First-principles data

Zn2CuGaSe4 (Fmm2) was studied in PBEsol, where its atomic volume equals 22.0 Å³/atom.
Measurements on K2SrTa2O7 (I4/mmm) find a volume of 14.42 Å³/atom (diffraction). layered perovskite K2SrTa2O7 was studied in MACE-MPA-0 (machine-learned potential), where its atomic volume equals 14.9 Å³/atom.
Within PET-OMat-S (machine-learned potential), Zr2Ti5C3N4 (R3m) (-1.2% (0001) biaxial strain) is found to have an atomic volume of 10.5 Å³/atom.
Ta7Mo (C2/m) was studied in EAM (force field), where its atomic volume equals 17.7 Å³/atom.
Ni7Sn (P-6m2) (-3.6% (0001) biaxial strain) was studied in r2SCAN, where its atomic volume equals 11.1 Å³/atom.
As measured, Ti5Te4 (I4/m) has a volume of 21.65 Å³/atom (diffraction). Ti5Te4 (I4/m) was studied in r2SCAN (remark: doubtful: it relaxed to a cell whose proportions differ from the given one's by over 8%), where its atomic volume equals 26.7 Å³/atom.
In experiments on C20H14S2 (P21/c) at ambient pressure, the volume is 10.11 Å³/atom (93 K, diffraction). Within rVV10, C20H14S2 (P2_1/c) (at 2 gigapascals) is found to have an atomic volume of 8.9 Å³/atom.
Os2Ir (C2/m) was studied in PBEsol, where its atomic volume equals 14.0 Å³/atom.
Within PBEsol, CdSnSTe (P2/m) is found to have an atomic volume of 25.1 Å³/atom.
Co2Ru4Ni6Cu3 (C2/m) (-1.5% uniaxial strain along [010]) was studied in HSE06 (remark: doubtful: the cells may be in different spin or electronic states, so their differences needn't come from the stated change), where its atomic volume equals 12.2 Å³/atom.
Within PET-OMat-S (machine-learned potential), B2 IrAl (Pm-3m) (+1.5% biaxial strain in the (111) plane) is found to have an atomic volume of 14.0 Å³/atom.
B6P2AsSb3 (P3m1) was studied in PBEsol+D3(BJ), where its atomic volume equals 14.9 Å³/atom.
Sc2Ti2Ni7Pd5 (I-42m) (+3% (001) biaxial strain) was studied in MACE-MPA-0 (machine-learned potential), where its atomic volume equals 14.2 Å³/atom.
In experiments on unstrained Mo (Im-3m), the volume is 15.58 Å³/atom (diffraction). Within spline MEAM (force field), bcc molybdenum (-1.5% (111) biaxial strain) is found to have an atomic volume of 15.7 Å³/atom.
Experimentally, Bi2Se3 (R-3m) has a volume of 28.38 Å³/atom (diffraction). bismuth triselenide (P31c) was studied in GFN1-xTB (tight binding), where its atomic volume equals 25.1 Å³/atom.
Within r2SCAN, HfTaO4 (P4/nmm) (at 15 GPa) is found to have an atomic volume of 10.0 Å³/atom.
Mg2Pb3S3Se2 (Imm2) (+1% (001) biaxial strain) was studied in PET-OMAD-S (machine-learned potential), where its atomic volume equals 24.0 Å³/atom.
PtGeS (Pca2_1) was studied in r2SCAN, where its atomic volume equals 17.1 Å³/atom.
Within rev-vdW-DF2, SrGeCl6 (Fm-3m) is found to have an atomic volume of 34.9 Å³/atom.
Co2MnGa (P4/mmm) (P4/mmm chemical order, 33% hetero-pairs) was studied in PET-OMat-S (machine-learned potential), where its atomic volume equals 11.7 Å³/atom.
In experiments on unstrained GeO2 (P42/mnm), the volume is 9.22 Å³/atom (diffraction). cristobalite-type germanium oxide (P4_12_12) (ε_[110] = -0.8%, uniaxial) was studied in LDA, where its atomic volume equals 13.7 Å³/atom.
In4HgSe3 (P2/c) was studied in PET-MAD-S 1.6 (machine-learned potential), where its atomic volume equals 25.8 Å³/atom.
Within r2SCAN, SrCu3Ge4O12 (Im-3) (+1% biaxial strain in the (001) plane) is found to have an atomic volume of 9.7 Å³/atom.
Experiment gives unstrained CsBrF6 (R-3) a volume of 17.48 Å³/atom (diffraction). Within PBEsol, CsBrF6 (R-3m) (+1.5% uniaxial strain along [0001]) is found to have an atomic volume of 19.4 Å³/atom.
Within MACE-MPA-0 (machine-learned potential), Mn6Bi2P (P-62m) is found to have an atomic volume of 15.8 Å³/atom.
Experimentally, WIr (Pmma) has a volume of 14.78 Å³/atom (diffraction). WIr (Cmmm) was studied in MACE-MPA-0 (machine-learned potential), where its atomic volume equals 15.3 Å³/atom.
Experiment gives HBr (Cmc21) a volume of 23.36 Å³/atom (diffraction). hydrogen bromide (Fm-3m) was studied in rev-vdW-DF2, where its atomic volume equals 14.3 Å³/atom.
Within r2SCAN, Ga2In5As2Sb5 (R3m) is found to have an atomic volume of 31.5 Å³/atom.
Sc2RuAu (Fm-3m) was studied in OFR2, where its atomic volume equals 17.4 Å³/atom.
Sr3V2Se7 (I4/mmm) was studied in GAM, where its atomic volume equals 27.3 Å³/atom.
Co4Pd3Ni3 (P3m1) was studied in PBEsol, where its atomic volume equals 11.9 Å³/atom.
Pb2TiSnO6 (Pmm2) was studied in MACE-MPA-0+D3(BJ) (machine-learned potential), where its atomic volume equals 13.3 Å³/atom.